* BiSb₃O₈ (#5), gap: HSE06, wavelength: 589, thickness: 500: r2SCAN+rVV10 with independent particles and HSE06's gap high-frequency dielectric constant ε∞ in the independent-particle approximation 4.69
* Ca₂CoH₅ (#107), gap: HSE06, wavelength: 589, thickness: 500: r2SCAN with independent particles and HSE06's gap high-frequency dielectric constant ε∞ in the independent-particle approximation 6.05
* natisite-type Li₂TiSiO₅, gap: HSE06, wavelength: 589, thickness: 500: r2SCAN with independent particles and HSE06's gap high-frequency dielectric constant ε∞ in the independent-particle approximation 3.24
* beta-BiI (C2/m), gap: HSE06, wavelength: 589, thickness: 500: r2SCAN+D4 with independent particles and HSE06's gap high-frequency dielectric constant ε∞ in the independent-particle approximation 9.24
* K₂Mg₂BiSb (#129), gap: HSE06, wavelength: 589, thickness: 500: r2SCAN with independent particles and HSE06's gap high-frequency dielectric constant ε∞ in the independent-particle approximation 8.06
* Mg₄FeH₆ (#65), gap: HSE06, wavelength: 589, thickness: 500: r2SCAN with independent particles and HSE06's gap high-frequency dielectric constant ε∞ in the independent-particle approximation 9.11
* LiLuOF2 (P21/c), gap: HSE06, wavelength: 589, thickness: 500: r2SCAN with independent particles and HSE06's gap high-frequency dielectric constant ε∞ in the independent-particle approximation 2.74
* GePO₂F₅ (#5), gap: HSE06, wavelength: 589, thickness: 500: r2SCAN with independent particles and HSE06's gap high-frequency dielectric constant ε∞ in the independent-particle approximation 1.99
* K2BiTaO6 (R-3m), gap: HSE06, wavelength: 589, thickness: 500: r2SCAN with independent particles and HSE06's gap high-frequency dielectric constant ε∞ in the independent-particle approximation 5.08
* Na₃AgS₂ (#72), gap: HSE06, wavelength: 2000, thickness: 500: r2SCAN+rVV10 with independent particles and HSE06's gap high-frequency dielectric constant ε∞ in the independent-particle approximation 3.96
* Pd₃BrCl₅ (#2), gap: HSE06, wavelength: 2000, thickness: 500: r2SCAN+rVV10 with independent particles and HSE06's gap high-frequency dielectric constant ε∞ in the independent-particle approximation 4.77
* BiSnBr₂ (#11), gap: HSE06, wavelength: 589, thickness: 500: r2SCAN+rVV10 with independent particles and HSE06's gap high-frequency dielectric constant ε∞ in the independent-particle approximation 9.80
* Li2(IO3)2(O2) (P1), gap: HSE06, wavelength: 589, thickness: 500: r2SCAN with independent particles and HSE06's gap high-frequency dielectric constant ε∞ in the independent-particle approximation 3.03
* Li₇Lu₃Cu₂As₆ (#157), gap: HSE06, wavelength: 1064, thickness: 500: r2SCAN with independent particles and HSE06's gap high-frequency dielectric constant ε∞ in the independent-particle approximation 12.31
* ordered Ga₀.₇₅Al₁.₂₅O₃ (#146), gap: HSE06, wavelength: 589, thickness: 500: r2SCAN with independent particles and HSE06's gap high-frequency dielectric constant ε∞ in the independent-particle approximation 3.19
* BiO₂ (#15), gap: HSE06, wavelength: 589, thickness: 500: r2SCAN with independent particles and HSE06's gap high-frequency dielectric constant ε∞ in the independent-particle approximation 6.21
* Cs₂LaIO₆ (#225), gap: HSE06, wavelength: 589, thickness: 500: r2SCAN+rVV10 with independent particles and HSE06's gap high-frequency dielectric constant ε∞ in the independent-particle approximation 3.75
* ZrSe₂S (#11), gap: HSE06, wavelength: 589, thickness: 500: r2SCAN+rVV10 with independent particles and HSE06's gap high-frequency dielectric constant ε∞ in the independent-particle approximation 9.36
* Bi₂AlTe₂Br₅ (#2), gap: HSE06, wavelength: 589, thickness: 500: r2SCAN+D4 with independent particles and HSE06's gap high-frequency dielectric constant ε∞ in the independent-particle approximation 6.96
* Na₂Pd₄Pt₃S₈ (#71), gap: HSE06, wavelength: 2000, thickness: 500: r2SCAN+rVV10 with independent particles and HSE06's gap high-frequency dielectric constant ε∞ in the independent-particle approximation 10.56
* Li₄Ca₃V₂N₆ (#12), gap: HSE06, wavelength: 589, thickness: 500: r2SCAN+rVV10 with independent particles and HSE06's gap high-frequency dielectric constant ε∞ in the independent-particle approximation 7.02
* Rb₄CO₂(C₂O₄)₂ (#10), gap: HSE06, wavelength: 589, thickness: 500: r2SCAN with independent particles and HSE06's gap high-frequency dielectric constant ε∞ in the independent-particle approximation 2.40
* Rb₃InV₂O₈ (#164), gap: HSE06, wavelength: 589, thickness: 500: r2SCAN with independent particles and HSE06's gap high-frequency dielectric constant ε∞ in the independent-particle approximation 3.38
* Bi₂O₂(SeO₃) (#9), gap: HSE06, wavelength: 589, thickness: 500: r2SCAN+rVV10 with independent particles and HSE06's gap high-frequency dielectric constant ε∞ in the independent-particle approximation 5.37
* TlCa₂TaO₆ (#14), gap: HSE06, wavelength: 589, thickness: 500: r2SCAN+rVV10 with independent particles and HSE06's gap high-frequency dielectric constant ε∞ in the independent-particle approximation 4.42
* ZrIBr (#11), gap: HSE06, wavelength: 589, thickness: 500: r2SCAN+rVV10 with independent particles and HSE06's gap high-frequency dielectric constant ε∞ in the independent-particle approximation 10.80
* Ba2LaInSe5 (Cmc21), gap: HSE06, wavelength: 589, thickness: 500: r2SCAN+rVV10 with independent particles and HSE06's gap high-frequency dielectric constant ε∞ in the independent-particle approximation 6.15
* Eu₂SiO₄ (#12), gap: HSE06, wavelength: 589, thickness: 500: r2SCAN with independent particles and HSE06's gap high-frequency dielectric constant ε∞ in the independent-particle approximation 4.00
* MgZnSi₂P₄ (#7), gap: HSE06, wavelength: 589, thickness: 500: r2SCAN with independent particles and HSE06's gap high-frequency dielectric constant ε∞ in the independent-particle approximation 8.28
* K₂PbNi₂(CN)₄ (#42), gap: HSE06, wavelength: 589, thickness: 500: r2SCAN with independent particles and HSE06's gap high-frequency dielectric constant ε∞ in the independent-particle approximation 15.04
* zinc-blende CoO, gap: HSE06, wavelength: 589, thickness: 500: r2SCAN+U with independent particles and HSE06's gap high-frequency dielectric constant ε∞ in the independent-particle approximation 4.26; vs lab value: CoO (Fm-3m): electronic permittivity 4.98 (295 K, infrared reflectivity)
* NaMgFeF₆ (#163), gap: HSE06, wavelength: 589, thickness: 500: r2SCAN+U with independent particles and HSE06's gap high-frequency dielectric constant ε∞ in the independent-particle approximation 2.15